Computed values

At the GFN1-xTB (tight binding) level, SnSiGe4C2 (Pm) shows a V/N of 16.5 Å³/atom.

According to r²SCAN, the (010) Ag2Sr2Ge surface (C2/c) (6.0 Å film) has a mean NN distance of 2.875 Å, an extent of the slab's atomic coordinates along the surface normal of 4.995 Å and a shortest interatomic distance of 2.645 Å.

At the PBEsol level, Cs substituting for Ba (Cs_{Ba}) (site 1 of 2) in InBa3Sb2O9 (P-3m1) (16.7% Cs) shows a density of states within about 0.4 eV of the Fermi energy of 0.037 states/eV per atom.

According to HSE06, Bi2LiK2Rb3 (R-3m) has an average electron effective mass of 0.11 m₀.

According to r²SCAN, Sn substituting for In (Sn_{In}) (12-fold site) in In2PdSc (C2/m) (1 in 16) has a unit-cell edge length a of 6.394 Å, a unit-cell edge length b of 6.402 Å, a unit-cell edge length c of 8.533 Å, an average of the 12 shortest interatomic distances from the doping site of 3.204 Å and an atomic volume change ΔΩ/Ω0 of 0.142 %.

At the r²SCAN level, PdTi (P4/mmm) shows a V/N of 15.3 Å³/atom. Measurements on PdTi (Pm-3m) find a volume of 16.08 Å³/atom (diffraction).

According to PBEsol, the (10-10) YLi3As2 surface (P-3m1) (10.9 Å film) has an EA of 3.73 eV.

At the PBEsol level, Sc16Zr2As6P9S3 (P-1) (middle pair) shows a density of states within about 0.4 eV of the Fermi energy of 0.261 states/eV per atom and a binding energy Eb of the defect pair (negative for attraction) of 0.000 eV.

According to SOGGA11, neutral Li at an interstitial site (Li_{i}) in zinc blende MgS (54-atom cell, Mg-rich) (remark: doubtful: it includes the strain energy of another functional's geometry) has a formation energy E_f of 0.02 eV.

At the r²SCAN level, InNbTaC (P-6m2) shows a unit-cell edge length a of 3.170 Å and a unit-cell edge length c of 14.41 Å.

At the r²SCAN level, Cu4PtNb (F-43m) (remark: doubtful: the average over energy may be far from the value at the Fermi level itself, and can even change the other way) shows a density of states within about 0.4 eV of the Fermi energy of 0.465 states/eV per atom.

At the r²SCAN level, Bi substituting for Se (Bi_{Se}) in In2AgPSe2 (I-4m2) (1 in 10) shows a net spin magnetization integrated over the cell of 1 Bohr magnetons and a maximum site-projected spin moment of 0.297 Bohr magnetons.

According to PBEsol, the (100) surface of In5PAs2Sb2 (I-4m2) (4.4 Å film) has an E_surf of 0.43 J m-2.

At the HSE06 level, a neutral vacancy on the Ti sublattice (V_{Ti}) (14-fold site) in Pd4RuTi3 (P4/mmm) (32-atom cell, from the pure elements) (remark: doubtful: it includes the strain energy of another functional's geometry) shows a formation energy E_f of 4.00 eV.

At the mBEEF level, I substituting for S (I_{S}) (site 1 of 2) in Pt2SSe2Te (Cm) (1 in 6) shows a density of states within about 0.4 eV of the Fermi energy of 0.250 states/eV per atom.

According to r²SCAN+rVV10, a neutral In vacancy (next to 6 Pt) in La2Pt3NiIn2 (P3m1) (32-atom cell, from the pure elements) has a formation energy E_f of 2.19 eV.